Formula; Space group; System; Theory; Remark; Result; experiment
lanthanum disilicide; I4/mmm, No. 139; -; vdW-DF-cx; doubtful: it includes the strain energy of another functional's geometry; formation enthalpy -0.3 eV per atom; LaSi2 (I41/amd): formation enthalpy = -183 kJ/mol (298 K)
InBNSb; P3m1, No. 156; (0001) in-plane biaxial strain of +2.4%, no out-of-plane cell relaxation; DFT (PBEsol); -; lowest ω_opt(Γ) (< 0 if imaginary) 61.69 1/cm; -
MoHfS4; Cmmm; -; DFT (r2SCAN); -; near-Fermi-level density of states (DOS, window half-width ≈ 0.2 eV) 0.766 states/eV per atom; -
chromium monosilicide; P6_3/mmc, No. 194; opposite spins on successive (0001) layers; hybrid DFT (HSE06); -; net magnetic moment μ 0.0 μB per atom; -
hexagonal boron nitride; -; +0.75% shear, axes [11-20] and [1-100]; HSE06@PBE; -; calculated smallest valence-to-conduction band gap at the same k-point 4.839 eV; BN (hexagonal (h-BN), P63/mmc): smallest direct gap = 6.4 eV (film, 300 K, photocurrent spectroscopy)
WMo3SeTe7; Pm, No. 6; -0.5% [100] uniaxial strain; PBE+D3(BJ); -; atomic volume 24 Å^3/atom; -
TiNbSi4; F222; -; DFT (r2SCAN); -; near-Fermi-level density of states (DOS, window half-width ≈ 0.2 eV) 0.242 states/eV per atom; -
NbTi2Mo3N6; P3m1, No. 156; -; DFT (r2SCAN); -; atomic volume 10 Å^3/atom; -
Sn2GeSi7; Cm, No. 8; +1% (010) biaxial strain; GLLB-SC; -; electron effective mass 0.27 m0; -
Re3Fe3Pt2; Amm2; -4.5% uniaxial strain along [001]; DFT (PBEsol); -; net magnetic moment μ 0.4 μB per atom; -
Ta2W; Fmmm, No. 69; +1.5% [100] uniaxial strain; DFT (PBEsol); -; "lattice constant a 3.270 Å; cell parameter along the b axis 4.592 Å; lattice parameter c 13.55 Å; mass density 17.81 g cm⁻³; mean distance to the closest neighbouring atom 2.755 Å; shortest W–X distance (X in the first shell) 2.755 Å"; -
Pb2CoHgO4; P4/mmm, No. 123; -; HSEsol; -; net magnetic moment μ 0.1 μB per atom; -
ZrSi3O8; Fmm2; -; DFT (r2SCAN); -; "lattice constant a 5.447 Å; cell parameter along the b axis 12.92 Å; lattice parameter c 13.96 Å; mass density 2.052 g cm⁻³; mean distance to the closest neighbouring atom 1.638 Å; shortest Si–X distance (X in the first shell) 1.606 Å"; -
CdZnAsI; R3m, No. 160; -; DFT (LDA); without LO-TO splitting; highest optical phonon frequency at Γ 272 1/cm; -
CoNi4Si10; I4/m; -; DFT (PBEsol); -; near-Fermi-level density of states (DOS, window half-width ≈ 0.4 eV) 0.233 states/eV per atom; -
In4TeSe2S; P3m1, No. 156; -; PBE+D3(BJ); -; bulk modulus 26 GPa; -
GeCrTe3; -; 2D form; DFT (PBE); -; "lattice constant a 6.905 Å; mean distance to the closest neighbouring atom 2.615 Å; z_max − z_min of the atomic positions 3.449 Å; shortest Ge–X distance (X in the first shell) 2.414 Å; largest Ge–ligand distance in the first coordination shell 2.629 Å"; -
ZrPtS2Se2; -; 2D form, uniaxial Δa/a_0 = +1.5%, with a the shortest lattice vector; MS2; doubtful; IP 6.1 eV; -
vanadium(III) chloride; -; 2D form, biaxially strained in plane by +2.4%; BLYP; -; WF 6.0 eV; -
ErCr4Ga8; I4/mmm, No. 139; -; DFT (PBE); -; "lattice constant a 8.874 Å; lattice parameter c 5.086 Å"; -
W2TiVS8; Cmm2, No. 35; -; DFT (PBEsol); -; formation enthalpy -0.7 eV per atom; -
In4P3Sb; Amm2; -; PET-MAD-S 1.6+D3(BJ) (machine-learned potential); -; formation enthalpy -0.3 eV per atom; -
L21 ScPd2In; -; -; PET-OMat-S (machine-learned potential); -; bulk modulus 118 GPa; -
GeSSe; -; 2D form, uniaxial strain of -1.2% in the sheet plane, transverse to the shortest primitive vector; DFT (r2SCAN); -; "strain energy E_s 1.655 meV/atom; uniaxial stress (tension positive) -1.057 N/m"; -
NiFI; -; 2D form; PBE+U; doubtful; electron affinity (EA) 3.5 eV; -
rock-salt CsCl; Fm-3m; -; DFT (PBEsol); -; atomic volume 41 Å^3/atom; volume = 43.24 Å³/atom (diffraction)
Ga3AlN4; Cm; +3% biaxial strain in the (100) plane; HSE06@PBE; -; calculated smallest valence-to-conduction band gap at the same k-point 2.997 eV; Ga3AlN4 (alloy, P63mc): band gap = 3.95 eV (film, 106 nm, 300 K, spectroscopic ellipsometry)
ilmenite-type zinc metastannate; -; +1% (10-10) biaxial strain; rigid-ion Morse (force field); -; atomic volume 11 Å^3/atom; -
In4Se3S; R3m, No. 160; -; PBE+D3(BJ); -; calculated smallest valence-to-conduction band gap at the same k-point 0.357 eV; -
Ga5P2As2Sb; Cm, No. 8; +2% (001) biaxial strain; HSE06@PBE; -; calculated VBM–CBM gap 1.2 eV; -
Sn2Ge2SeS2Te; Pm, No. 6; +1.6% uniaxial deformation along [001], cell otherwise fixed; rev-vdW-DF2; -; electron effective mass 0.47 m0; -
YLuO3; R3c, No. 161; -1.5% [11-20] uniaxial strain; DFT (PBEsol); -; "lattice constant a 5.688 Å; lattice parameter c 14.89 Å; mass density 7.526 g cm⁻³; mean distance to the closest neighbouring atom 2.175 Å; shortest Lu–X distance (X in the first shell) 2.160 Å; largest Lu–ligand distance in the first coordination shell 2.298 Å"; -